DFT results

We ran LDA on AlPt3 (space group P-6m2) (in the Au3Al lattice) (remark: doubtful) and found that its avg. Fermi velocity v_F is 5.488 10⁵ m/s.
When Br2IRb (space group R-3m) is calculated with SevenNet-l3i5 (machine-learned potential), the volume per atom is 55.5 Å³ per atom.
We ran r2SCAN on HfNiSi3Zr (space group Amm2) and found that its lowest zone-centre optic mode frequency (negative when imaginary) is 105.8 cm⁻¹.
We ran LDA on Mg2OS (space group Cmmm) ([010], [100] shear strain component = +5.4%) and found that its energy relative to the unstrained structure is 1.771 meV per atom and its shear stress is 0.641 GPa.
We ran MACE-MPA-0 (machine-learned potential) on Ge9Pb (space group I-4m2) (remark: without LO-TO splitting) and found that its highest optical phonon frequency at Γ is 263 cm⁻¹.
We ran TASK on InNaO4Sn (space group I-4) (in the NaInGeO4 lattice) and found that its computed VBM–CBM gap is 3.60 eV.
When AuCa4Cu (space group I422) is calculated with HSE06, the computed VBM–CBM gap is 0.00 eV.
When Na2O4W (space group I-42m) is calculated with MACE-MPA-0 (machine-learned potential), the volume per atom is 20.0 Å³ per atom. Measurements on Na2O4W (Fd-3m) find a volume of 13.59 Å³/atom (298 K, diffraction).
When tetradymite-type Sb2SeTe2 is calculated with rVV10, the E_form is -0.18 eV/atom.
We ran LDA on CdS2Se2Zn3 (space group Amm2) and found that its lowest zone-centre optic mode frequency (negative when imaginary) is 41.61 cm⁻¹.
We ran HSE06 on C5Si4Zr (space group I-4) and found that its computed VBM–CBM gap is 2.64 eV.
When Hf2CrN3 (space group Immm) (+0.75% biaxial strain in the (001) plane) is calculated with r2SCAN, the volume per atom is 11.0 Å³ per atom.
We ran SG4 on Al3Bi2GaP2 (space group R3m) (under biaxial strain of +1.5% in the (0001) plane) (remark: without LO-TO splitting) and found that its highest optical phonon frequency at Γ is 415 cm⁻¹.
We ran HSE06 on AuNi2Sr2 (space group Immm) and found that its computed VBM–CBM gap is 0.00 eV.
When Nb2PdS4Se2 (space group C2/m) (-1% [010] uniaxial strain) is calculated with vdW-DF-cx, the density of states within about 0.2 eV of the Fermi energy is 0.173 states/eV per atom.
We ran r2SCAN on Cu3Se2 (space group R32) and found that its computed VBM–CBM gap is 0.00 eV.